CuAu-ordered In$_{0.5}$Ga$_{0.5}$P in P$\bar{4}$m2, under biaxial strain of -1.5% in the (001) plane; LDA (VWN); computed min. direct gap 0.848 eV; vs expt.: unstrained In0.5Ga0.5P (alloy, F-43m): band gap 1.9 eV (295 K)
vacancy-ordered double perovskite rubidium hexachlorozirconate, in the Rb$_{2}$TiCl$_{6}$ lattice; PBE; computed min. direct gap 3.504 eV
rutile magnesium fluoride in P4$_{2}$/mnm, at 3 GPa; GLLB-SC; computed min. direct gap 12.86 eV; vs expt.: MgF2 (P42/mnm) at ambient pressure: band gap 12.2 eV
wurtzite beryllia, at 20 GPa; PBEsol; computed min. direct gap 8.374 eV; vs expt.: BeO (P63mc) at ambient pressure: band gap 10.6 eV